Calculated properties

Task: estimate the GGA-PBEsol result for PtRu<sub>2</sub> [P-3m1, No. 164].
Answer: bulk modulus 316 GPa

Task: estimate the PET-OMAD-S (machine-learned potential) result for Al<sub>2</sub>CuTi [R3m, No. 160].
Answer: volume 14.8 Å³/atom

Q: What does GGA-PBE give for PtCoNiAl3 [P4mm]?
A: The volume is 12.8 Å³/atom.

Q: What does GGA-PBEsol give for PtRu3 [P-6m2]?
A: The calculated band gap is 0.00 eV.

Q: What does GGA-PBEsol give for CuAu-ordered GaAlN2 [P-4m2] (remark: without LO-TO splitting)?
A: The highest zone-center phonon is 687 cm-1.

Task: estimate the PBE+D3(BJ) result for B2 AgMg (+4.5% biaxial strain in the (001) plane, other dimensions held).
Answer: density of states within about 0.2 eV of the Fermi level 0.288 states/eV per atom, mean Fermi velocity 12.50 10⁵ m/s, Drude plasma energy (mean over directions) 8.331 eV, Drude plasma energy (in the basal plane) 8.345 eV, Drude plasma energy (along c) 8.301 eV and resistivity times mean free path, ρλ (mean over directions) 9.430 10⁻¹⁶ Ω m²

Task: estimate the GGA-PBEsol result for CaMg<sub>2</sub>Sb<sub>2</sub> [P-3m1, No. 164] (at 3 GPa).
Answer: hole mass (harmonic mean over directions) 0.208 m_e

Q: What does GGA-PBE give for MgO [Fm-3m, No. 225]?
A: The shear modulus (Hill average) is 117.8 GPa, the Young's modulus (Hill average) is 280.1 GPa, the elastic constant C11 is 269.5 GPa, the elastic constant C12 is 89.94 GPa, the elastic constant C44 is 141.4 GPa and the Poisson's ratio (Hill average) is 0.188.
Experiment gives it a shear modulus of 129 GPa (isotropic-solid value), a Young's modulus of 320 GPa (cubic), a C11 of 297.8 GPa (single crystal, 300 K), a C12 of 95 GPa (periclase, single crystal), a C44 of 151.4 GPa (NaCl type, single crystal) and a Poisson's ratio of 0.18 (295 K, Voigt-Reuss-Hill average of measured elastic constants).

Task: estimate the GGA-PBEsol result for zinc-blende TeZn.
Answer: bulk modulus 51 GPa
As measured, it has a bulk modulus of 50 GPa.

Task: estimate the PET-OMat-S (machine-learned potential) result for Al2AsSb [P-4m2].
Answer: volume 26.8 Å³/atom

Q: What does PET-OMAD-S (machine-learned potential) give for L12 Pd3Sn [Pm-3m] (on the lattice of Pd3Pb)?
A: The longitudinal speed of sound in a polycrystal is 4.124 km/s, the transverse speed of sound in a polycrystal is 2.109 km/s and the elastic Debye temperature is 276.4 K.

Task: estimate the rigid-ion Morse (force field) result for rutile GeO<sub>2</sub> [P4<sub>2</sub>/mnm, No. 136] (-1.5% biaxial strain in the (001) plane).
Answer: energy relative to the unstrained cell 6.981 meV/atom and mean in-plane stress, positive in tension -8.172 GPa

Task: estimate the GGA-PBEsol result for LaZn [Pm-3m, No. 221] (at 4 GPa).
Answer: bulk modulus 69 GPa

Task: estimate the GGA-PBEsol result for C3Si5 [P-4m2].
Answer: bulk modulus 165 GPa

Q: What does BLYP give for AsCNb<sub>2</sub> MAX phase [P6<sub>3</sub>/mmc, No. 194]?
A: The density of states within about 0.2 eV of the Fermi level is 0.381 states/eV per atom.

Q: What does r²SCAN give for nickeline (AsNi) (-2% biaxial strain in the (0001) plane)?
A: The volume is 13.8 Å³/atom.
When unstrained AsNi (P63/mmc) is measured, the volume is 14.07 Å³/atom (diffraction).

Task: estimate the GGA-PBEsol result for CO<sub>2</sub> [I-42d, No. 122].
Answer: shear modulus (Hill average) 127.0 GPa, Young's modulus (Hill average) 296.1 GPa, elastic constant C11 311.2 GPa, elastic constant C12 -21.58 GPa and elastic constant C13 122.3 GPa
In experiments on CO2 (solid, Pa-3), the Young's modulus is 13.12 GPa (80 K).

Q: What does PBE+D3(BJ) give for AlGaO<sub>3</sub> [R3m, No. 160] (+1% biaxial strain in the (0001) plane)?
A: The electron effective mass is 0.29 m_e.

Q: What does GGA-PBE give for ordered Sc<sub>0.5</sub>Ga<sub>0.5</sub>N [P-4m2, No. 115]?
A: The formation energy is -0.96 eV/atom.

Q: What does PBE+D3(BJ) give for 3C-SiC [F-43m]?
A: The electron effective mass is 0.28 m_e.
In the lab, SiC (F-43m) shows an electron mass of 0.31 m_e (zincblende).

Q: What does GW (G0W0@PBE) give for cubic KO<sub>3</sub>Ta (-4.5% uniaxial strain along [001])?
A: The calculated band gap is 3.24 eV.
Experiment gives unstrained KO3Ta (Pm-3m) a band gap of 3.5 eV (powder, diffuse reflectance).

Task: estimate the GGA-PBEsol result for LaI [P63/mmc].
Answer: volume 31.3 Å³/atom
As measured, it has a volume of 32.46 Å³/atom (diffraction).

Q: What does GGA-PBEsol give for perovskite AlCTi<sub>3</sub> (-0.75% biaxial strain in the (001) plane)?
A: The volume is 14.0 Å³/atom.

Task: estimate the rSCAN result for Li2ClF [P4/mmm] (remark: doubtful).
Answer: hole mass (harmonic mean over directions) 0.973 m_e

Task: estimate the HSE result for rhombohedral Rb2O6IBr [R3m] (remark: doubtful: it includes the strain energy of another functional's geometry).
Answer: energy of mixing from RbO3Br and RbO3I in the R3m structure 7.002 meV/atom

Task: estimate the GGA-PBEsol result for CNb<sub>2</sub>Zr [P6<sub>3</sub>/mmc, No. 194].
Answer: lowest optical phonon at the zone centre (negative if imaginary) -69.32 cm⁻¹

Q: What does GFN1-xTB (tight binding) give for zinc-blende InP [F-43m] (+0.75% biaxial strain in the (001) plane)?
A: The volume is 26.8 Å³/atom.
In experiments on unstrained InP (F-43m), the volume is 25.41 Å³/atom (diffraction).

Q: What does MACE-MPA-0 (machine-learned potential) give for AlIrRhTi [P4mm, No. 99] (remark: without LO-TO splitting)?
A: The highest zone-center phonon is 341 cm-1.

Task: estimate the GGA-PBEsol result for CuS2 [Pnnm].
Answer: volume 15.7 Å³/atom
Measurements on CuS2 (P21) find a volume of 15.50 Å³/atom (293 K, diffraction).

Q: What does GGA-PBE give for AgCuSn [R3m, No. 160]?
A: The density of states within about 0.2 eV of the Fermi level is 0.334 states/eV per atom and the mean Fermi velocity is 9.417 10⁵ m/s.

Q: What does GGA-PBEsol give for FO<sub>3</sub>Rb [R3m, No. 160]?
A: The volume is 19.3 Å³/atom.

Q: What does r²SCAN give for GeRuTa [P4/nmm, No. 129]?
A: The lowest optical phonon at the zone centre (negative if imaginary) is 95.87 cm⁻¹.